In experiments on W0.75Mo0.25S2 (alloy, P63/mmc), the optical gap is 1.9 eV (1 layer, reflectance contrast at room temperature). r2SCAN+D3(BJ) gives a two-dimensional crystal of ordered W₀.₇₅Mo₀.₂₅S₂ (Pm) (1-layer) a calculated smallest valence-to-conduction band gap at the same k-point of 1.894 eV.
HISS predicts that Cd₂S₄SeZn₃ (Imm2) has a calculated smallest valence-to-conduction band gap at the same k-point of 2.746 eV.
HSE12s predicts that BiCsMg (P4/nmm) has a calculated smallest valence-to-conduction band gap at the same k-point of 1.145 eV.
HSEsol+SOC gives Hf₂S₃Se₃Zr (P31m) a calculated smallest valence-to-conduction band gap at the same k-point of 2.037 eV and a hole effective mass (harmonic mean over directions) of 0.290 m0.
HISS predicts that In3Ga2As2Sb3 (I-4m2) has a calculated smallest valence-to-conduction band gap at the same k-point of 0.475 eV and a hole effective mass (harmonic mean over directions) of 0.074 m0.
HSE12 predicts that BaO₂Zn(110) (Pna2₁) (slab thickness = 9.6 Å) has a calculated smallest valence-to-conduction band gap at the same k-point of 2.864 eV.
HSE06+D3 predicts that AsO₃Sb (P2₁/c) has a calculated smallest valence-to-conduction band gap at the same k-point of 4.727 eV.
HSE03 predicts that Ba₂FN (R3̄m) has a calculated smallest valence-to-conduction band gap at the same k-point of 1.697 eV.
HSEsol predicts that the (100) surface of Sr3AsSb (Pmmn) (7.1 Å film) has a calculated smallest valence-to-conduction band gap at the same k-point of 0.549 eV.
GW (G0W0@PBEsol) predicts that MoN₃Y (Pmc2₁) has a calculated smallest valence-to-conduction band gap at the same k-point of 2.517 eV.
PBEsol+D3(BJ) predicts that Al₄As₂PSb(100) (I4̄2m) (slab thickness = 14.4 Å) has a calculated smallest valence-to-conduction band gap at the same k-point of 0.502 eV.
HSE06+D3 gives a two-dimensional crystal of Se₂Te (C2) (3-layer stack) a calculated smallest valence-to-conduction band gap at the same k-point of 2.088 eV and a hole effective mass (harmonic mean over directions) of 0.477 m0.
HISS predicts that Al₂Ga₂InSb₅(010) (Cm) (slab thickness = 6.6 Å) has a calculated smallest valence-to-conduction band gap at the same k-point of 1.099 eV.
In the lab, Cd0.5Zn0.5Se (alloy, F-43m) shows a band gap of 2.1 eV (experimental value quoted from Adachi's 2009 compilation). GLLB-SC gives ordered Cd₀.₅Zn₀.₅Se (Pmn2₁) a calculated smallest valence-to-conduction band gap at the same k-point of 1.645 eV.
HSE06 hybrid DFT predicts that AgScTe₂(112̄0) (R3m) (slab thickness = 8.4 Å) has a calculated smallest valence-to-conduction band gap at the same k-point of 1.835 eV.
r2SCAN meta-GGA gives K2SCl4Br2 (I4/m) a calculated smallest valence-to-conduction band gap at the same k-point of 2.280 eV.
In the lab, bulk Nb2O5 (orthorhombic T-phase, Pbam) shows a band gap of 3.42 eV (powder, UV-vis spectroscopy). HSE06 hybrid DFT predicts that R-Nb₂O₅(010) (C2/m) (slab thickness = 3.8 Å) has a calculated smallest valence-to-conduction band gap at the same k-point of 4.449 eV.
HSEsol gives AcCsS₂ (R3̄m) a calculated smallest valence-to-conduction band gap at the same k-point of 3.608 eV.
r2SCAN+D4+SOC gives AlBaFSi(100) (P4/nmm) (slab thickness = 8.4 Å) a calculated smallest valence-to-conduction band gap at the same k-point of 0.246 eV.
HISS+SOC gives As₂K₂PbSn (P3m1) a calculated smallest valence-to-conduction band gap at the same k-point of 0.772 eV.
HSE06 hybrid DFT predicts that Sb₂Zn₃(100) (P1̄) (slab thickness = 16.9 Å) has a calculated smallest valence-to-conduction band gap at the same k-point of 0.870 eV.
r2SCAN+rVV10 predicts that AuCuS₃Se(001) (P2₁/m) (slab thickness = 22.9 Å) has a calculated smallest valence-to-conduction band gap at the same k-point of 0.983 eV.
Measurements on O3W (P21/c) find a smallest direct gap of 3.5 eV (direct optical gap, photoelectrochemical). rMS-RPBEl gives tetragonal O₃W (P4/ncc) a calculated smallest valence-to-conduction band gap at the same k-point of 0.694 eV.
HSE12 gives LiPo₂Y (R3̄m) a calculated smallest valence-to-conduction band gap at the same k-point of 2.801 eV.